Simulation summary

At the GGA-PBE level, WMn$_{3}$Co$_{4}$P$_{4}$ (Pm) shows a net spin moment of 0.8 μ_B/atom.
At the PET-MAD-S 1.6+D3(BJ) (machine-learned potential) level, AlB$_{7}$P$_{8}$ (Imm2) (remark: doubtful: it relaxed to a cell whose proportions differ from the given one's by over 8%) shows a lowest zone-centre optic mode frequency (negative when imaginary) of -236.5 cm⁻¹.
At the EAM (force field) level, FePd (Pm$\bar{3}$m) (remark: not the ground state) shows a G$_{VRH}$ of 42.67 GPa, a Young's modulus E in the Hill approximation of 118.1 GPa, an elastic stiffness c11 of 186.6 GPa, an elastic stiffness c12 of 162.0 GPa and an elastic stiffness c44 of 91.27 GPa.
According to revPBE, AuGaAl (F-43m) (+4.5% biaxial strain in the (001) plane) has a cell volume per atom of 20 A^3/atom.
According to GGA-PBE, Ni2PAs (Amm2) (Amm2 order with 50% unlike pairs) (remark: doubtful: it includes the strain energy of another functional's geometry) has an enthalpy of formation of -0.3 eV per atom.
At the PET-OMat-S (machine-learned potential) level, ordered MoS$_{0.5}$Se$_{1.5}$ (P3m1) (remark: doubtful: it includes the strain energy of another functional's geometry) shows an enthalpy of formation of -0.7 eV per atom.
At the PBE+D3(BJ) level, Mg$_{3}$ZnSi$_{4}$As$_{8}$ (P1) (remark: doubtful: it includes the strain energy of another functional's geometry) shows an enthalpy of formation of -0.2 eV per atom.
At the r²SCAN level, Ca$_{3}$Co$_{2}$Si$_{4}$O$_{14}$ (Cm) shows a net spin moment of 0.0 μ_B/atom.
At the PBE0 level, HfGeO$_{4}$ (P$\bar{4}$2$_{1}$m) shows a computed bandgap energy of 4.8 eV.
According to Stillinger-Weber (force field), wurtzite CdSe (P6$_{3}$mc) (ε$_{biax}$ = +1.5% in the (0001) plane) has a lowest zone-centre optic mode frequency (negative when imaginary) of 73.38 cm⁻¹.
At the GGA-PBEsol level, HfSn$_{3}$O$_{8}$ (Cmmm) (4.5 GPa) shows a hole eff. mass (directional harmonic avg.) of 0.987 mₑ.
According to r2SCAN+D3(BJ)-ATM, TiSiO$_{4}$ (P$\bar{4}$2$_{1}$m) has a lowest zone-centre optic mode frequency (negative when imaginary) of 62.33 cm⁻¹.
At the MACE-MPA-0 (machine-learned potential) level, K$_{3}$CO$_{3}$F (R$\bar{3}$c) (ε$_{biax}$ = +1% in the (10$\bar{1}$0) plane) shows a strain energy of 0.457 meV/atom and a mean in-plane stress (negative in compression) of 0.416 GPa.
At the LDA level, Ta$_{4}$VN$_{5}$ (I4/m) (remark: doubtful: it includes the strain energy of another functional's geometry) shows an enthalpy of formation of -1.5 eV per atom.
At the PET-OMAD-S (machine-learned potential) level, bct In (remark: doubtful) shows a G$_{VRH}$ of 5.57 GPa, a Young's modulus E in the Hill approximation of 16.00 GPa, an elastic stiffness c11 of 55.03 GPa, an elastic stiffness c12 of 28.60 GPa, an elastic stiffness c13 of 41.49 GPa and an elastic stiffness c33 of 45.71 GPa. Experimentally, In (I4/mmm) has a shear modulus of 3.68 GPa (A6), a Young's modulus of 10.8 GPa (in tension), a C11 of 44.5 GPa (single crystal, 293 K), a C12 of 40.06 GPa (bct, single crystal, 300 K), a C13 of 41.2 GPa (tetragonal, single crystal) and a C33 of 44.4 GPa (single crystal, 293 K).
At the r²SCAN level, Nb4ZrCN4 (R3m) (at 7.5 GPa) shows a lattice parameter along the a axis of 3.130 Å, a c of 38.37 Å, a crystal density of 8.126 g/cm3, an average nearest-neighbour interatomic distance of 2.196 Å and an average nearest-neighbor distance at the 6-coordinate Zr site of 2.243 Å.
At the LDA level, Li$_{3}$Ag$_{3}$H$_{5}$Br (P3m1) shows a cell volume per atom of 11 A^3/atom.
At the WC level, Co (Fm-3m) (spins ferromagnetic) shows a net spin moment of 1.7 μ_B/atom. Experiment gives Co (fcc, Fm-3m) a saturation moment per atom of 1.74 μB (saturation magnetization).
At the GGA-PBEsol level, ε-Ag3Sn (Pmmn) shows a lattice parameter along the a axis of 4.786 Å, a cell parameter along the b axis of 5.920 Å, a c of 5.127 Å, a crystal density of 10.11 g/cm3, an average nearest-neighbour interatomic distance of 2.917 Å and a min. Sn–1NN distance of 2.942 Å. In experiments on Ag3Sn (Pmmn), a = 2.99, c = 4.81 Å (on the paper's own axes) and the density is 9.93 g/cm³ (Cu3Ti type (oP8)).
According to GFN1-xTB (tight binding), ordered Ge$_{0.25}$Si$_{0.75}$ (Pmn2$_{1}$) (ε$_{biax}$ = -1.5% in the (010) plane) has a lowest zone-centre optic mode frequency (negative when imaginary) of 80.06 cm⁻¹.
At the r²SCAN level, Cd3MnSe4 (Pmm2) shows a crystal density of 5.275 g/cm3, an average nearest-neighbour interatomic distance of 2.596 Å, a lattice parameter along the a axis of 4.287 Å, a cell parameter along the b axis of 8.587 Å, a c of 6.055 Å and an average nearest-neighbor distance at the 4-coordinate Se site of 2.627 Å.
According to r²SCAN, Ti4CN3 (Pm-3m) has a mean density of states in a window of roughly ±0.2 eV centred on E$_{F}$ of 0.354 states/eV per atom, a G$_{VRH}$ of 217.9 GPa, a Young's modulus E in the Hill approximation of 522.1 GPa, an elastic stiffness c11 of 625.4 GPa, an elastic stiffness c12 of 119.3 GPa and an elastic stiffness c44 of 197.3 GPa.
At the HSEsol level, CrVO$_{3}$ (R3c) (shear strain of +4.5% between the [1$\bar{1}$00] and [11$\bar{2}$0] directions) shows a largest single-site spin moment (m$_{max}$) of 2.387 Bohr magnetons.
According to RPBE, LiAs (P2$_{1}$2$_{1}$2$_{1}$) (3 GPa) has a cell volume per atom of 18 A^3/atom. Measurements on LiAs (P21/c) at ambient pressure find a volume of 18.01 Å³/atom (diffraction).